[evGW@r²SCAN] GaInSTe₂ (Cc), -1.5% biaxial strain in the (001) plane: theoretical band-gap energy = 2.52 eV
[LDA] orthorhombic InO₄V, -1.5% biaxial strain in the (100) plane: mean atomic volume = 12.9 Å³ per atom [experiment: unstrained InO4V (Cmcm): volume 13.53 Å³/atom (diffraction)]
[GGA-PBEsol] AuBaInPt (R3m): D(E) averaged from about 0.2 eV below to about 0.2 eV above E_F = 0.484 states/eV per atom, ⟨v_F⟩ = 6.338 10⁵ m/s, G_Hill = 24.14 GPa, Young's modulus (Voigt–Reuss–Hill average) = 63.82 GPa, elastic tensor component C11 = 121.1 GPa, elastic tensor component C12 = 67.59 GPa
[GGA-PBEsol] KLaSSe₂Sr (Cmcm): enthalpy of formation = -1.66 eV atom⁻¹